DFT results

[MACE-MPA-0 (machine-learned potential)] ThNi5 (P6/mmm), +0.75% biaxial strain in the (0001) plane: E_strain = 1.373 meV/atom, ⟨σ∥⟩ (tension positive) = 2.063 GPa
[PBE+D3(BJ)] BiSbSeTe2 (Cm), +2% biaxial strain in the (001) plane: maximum first-shell bond length around selenium = 2.912 Å, out-of-plane strain ε⊥ for the (001) orientation = -1.795 %
[PET-OMat-S (machine-learned potential)] GaAlP2 (R3m), applied [0001]–[1-100] shear of +2.4% (remark: without LO-TO splitting): highest phonon wavenumber at q = 0 (without LO–TO splitting) = 441 cm⁻¹
[GW (G0W0@LDA)] cubic KTaO3, (001) biaxial strain, ε = +1.6%: calculated minimum direct energy gap = 4.177 eV [experiment: unstrained KTaO3 (Pm-3m): smallest direct gap 4.35 eV (single crystal, spectroscopic ellipsometry)]
[HSE06@PBE] MgZn5O6 (P3m1), +3% [1-100] uniaxial strain: calculated electronic band gap = 2.7 eV
[r²SCAN] NaGa4 (I4/mmm): V/N = 20 A^3/atom [experiment: volume 20.17 Å³/atom (diffraction)]
[GGA-PBEsol] V3Fe3Co2 (P-4m2), (001) biaxial strain, ε = -0.5%: unit-cell edge length a = 3.991 Å, c = 5.671 Å, density = 8.057 g cm⁻³, mean nearest-neighbour (NN) spacing = 2.427 Å, shortest bond length from Fe to its first coordination sphere = 2.417 Å, maximum first-shell bond length around iron = 2.460 Å
[GGA-PBEsol] BaSrHfTiO6 (F-43m), (001) biaxial strain, ε = -1.5%: E_strain = 7.748 meV/atom, ⟨σ∥⟩ (tension positive) = -6.264 GPa
[GGA-PBE] InSbSeTe2, isolated sheet: ionization potential = 5.0 eV
[HSEsol] Li7BiO6 (R3), in the unit cell of Li7TaO6: calculated minimum direct energy gap = 3.858 eV
[PET-OMAD-S (machine-learned potential)] Sc3Y2N5 (I4/mmm): bulk elastic modulus = 179 GPa
[r²SCAN] CaYAsS (P4/mmm): V/N = 24 A^3/atom
[r²SCAN] Pb2Si3C4Ge (R3m) (remark: doubtful: it includes the strain energy of another functional's geometry): E_f = 0.4 eV atom⁻¹
[HSE06@PBE] Al3InN4 (P6_3mc), (0001) biaxial strain, ε = +3%: calculated electronic band gap = 3.5 eV
[GGA-PBE] NaLiCu2O2 (Immm) (remark: doubtful: the cell isn't fully relaxed): V/N = 14 A^3/atom
[DFT-LDA] Zn2Cd3Sn3O8 (C2) (remark: doubtful: it includes the strain energy of another functional's geometry): E_f = -1.2 eV atom⁻¹
[SCAN] Cu4In3AlO8 (P2/m), at 6 GPa (remark: doubtful): hole conductivity effective mass (directional harmonic mean) = 3.115 m₀
[PET-OMAD-S (machine-learned potential)] SnGe3 (P-3m1), +4.5% biaxial strain in the (0001) plane, other dimensions held (remark: without LO-TO splitting): highest phonon wavenumber at q = 0 (without LO–TO splitting) = 243 cm⁻¹
[revPBE+D3(BJ)] Ga2SeS (P-6m2), +2% uniaxial strain along [1-100]: hole conductivity effective mass (directional harmonic mean) = 0.289 m₀
[GGA-PBEsol] AlTaCSi (R3m): V/N = 13 A^3/atom
[HSE06@PBE] MgCdZnO3 (P3m1), (0001) biaxial strain, ε = -2%: calculated electronic band gap = 2.7 eV
[GGA-PBEsol] CsCl-type CsAu (Pm-3m), at p = 8 GPa: V/N = 28 A^3/atom [experiment: CsAu (Pm-3m) at ambient pressure: volume 38.71 Å³/atom (diffraction)]
[r²SCAN] cubic double perovskite Ba2CdOsO6, at p = 3 GPa: magnetization M = 0.2 Bohr magnetons per atom
[GGA-PBE] NdFe12C6 (R-3m) (remark: 4f levels left out): calculated band gap on the k-point mesh, which may exceed the true gap (0 if below 0.1 eV) = 0.00 eV